Computed values

compound; space group; case; functional; calculated electronic band gap [eV]; experimental value
tetragonal RbNaPb2Br6; P4/mmm, no. 123; -; HSEsol; 1.7; -
rhombohedral PbBr2; R-3m, no. 166; -; DFT-PBE; 2.5; PbBr2 (Pnma): band gap = 4.23 eV (from exciton spectrum)
orthorhombic ordered Cd0.5Zn0.5O; Cmmm, no. 65; -; hybrid DFT (HSE06); 1.6; -
orthorhombic Ru11Mo; Pmm2, no. 25; -; LAK; 0.0; -
orthorhombic BaTiO3; Amm2, no. 38; -; HSEsol; 3.7; BaTiO3 (P4mm): band gap = 3.3 eV (n-type)
rhombohedral KNCO; R3m, no. 160; -; DFT (LDA); 4.2; -
rhombohedral Sc2InGaO6; R3, no. 146; R3 configuration, 75% heteroatomic pairs; PBE0; 5.5; -
orthorhombic SrCaAsI; Pmm2, no. 25; -; rev-vdW-DF2; 0.6; -
PbZrO3; P4mm; -2.25% biaxial strain in the (001) plane; TASK; 3.6; -
monoclinic W4As3Te2Cl3; Pm, no. 6; -; r2SCAN+rVV10; 0.0; -
cubic perovskite BaGeO3; Pm-3m; at 2 GPa; LDA (VWN); 0.0; -
CsCl-type AgLa; -; +2% biaxial strain parallel to (001); DFT (r2SCAN); 0.0; unstrained AgLa (Pm-3m): band gap = 0 eV (a metal, no gap)
half-Heusler TaFeSb; F-43m; -; DFT (LDA); 0.8; band gap = 0.53 eV (room-temperature FTIR reflectance)
hexagonal Al2PCl; P-6m2, no. 187; in the unit cell of Ga2PCl; HSE03; 1.2; -
cubic AgCu2Sn; Fm-3m, no. 225; (111) plane strained biaxially by +4.5%, remaining dimensions unchanged; DFT-PBE; 0.0; -
orthorhombic TaRuIrCo; Pmmm, no. 47; -1.5% biaxial strain parallel to (100); DFT (LDA); 0.0; -
orthorhombic ordered Sn0.75Si0.25C; Amm2, no. 38; Imm2 ordering; hybrid DFT (HSE06); 1.6; -
trigonal InGaAl2N4; P3m1, no. 156; -; GW (G0W0 from PBE); 2.1; -
AlN; -; in the unit cell of GaN; GW (G0W0 from PBE); 5.1; unstrained AlN (hexagonal, P63mc): band gap = 6.3 eV
defect chalcopyrite CdGa2Te4; I-4, no. 82; -2% biaxial strain parallel to (100); HSE06@PBE; 1.6; -
trigonal InGaAlP3; P3m1, no. 156; [0001]–[11-20] shear strain: +1.5%; HSE06@PBE; 1.7; -
MnCdTe2; R3m; spins ferromagnetic; PBEsol0; 2.1; MnCdTe2 (alloy, F-43m): band gap = 2.1 eV (293 K, optical absorption edge)
CsI; Fm-3m; +1% biaxial strain in the (111) plane; PBE+D3(BJ); 4.0; unstrained CsI (Pm-3m): band gap = 6.2 eV
rhombohedral SrCaSTe; R3m, no. 160; uniaxially strained by +2% along [0001]; HSE06@PBE; 2.4; -